Simulation summary

orthorhombic MgTi₄N₅ (space group Immm), (105) facet; r2SCAN; work function 2.83 eV
orthorhombic Ag₄Te₅S (space group Pmmn), (100) facet; r2SCAN; work function 5.10 eV
tetragonal In₃SbSe₂ (space group I4/mmm), (112) facet; r²SCAN+rVV10; work function 4.28 eV
tetragonal Ta₅Sb₄ (space group I4/m), (110) facet; r2SCAN; work function 4.04 eV
orthorhombic ScIrGe (space group Pnma), (201) facet; r2SCAN; work function 3.95 eV
orthorhombic Nb₅Ir (space group Cmmm), (131) facet; r2SCAN; work function 4.44 eV
Pr2Er3Se6 (space group C2/m), (131) surface; r²SCAN+rVV10; work function 2.85 eV
molybdenum (Mo), (110) facet; r2SCAN; work function 4.58 eV; vs experimental value: work function 4.95 eV ((110) face)
hexagonal HfFeGe (space group P-62m), (20-21) facet; r2SCAN; work function 4.12 eV
trigonal Fe₂Co₃Ge (space group P-3m1), (10-14) facet; r2SCAN; work function 4.79 eV
Sc6Fe2Al (space group Immm), (110) surface; r2SCAN; work function 3.48 eV
antiperovskite Sc₃AlC (space group Pm-3m), (110) facet; r2SCAN; work function 2.45 eV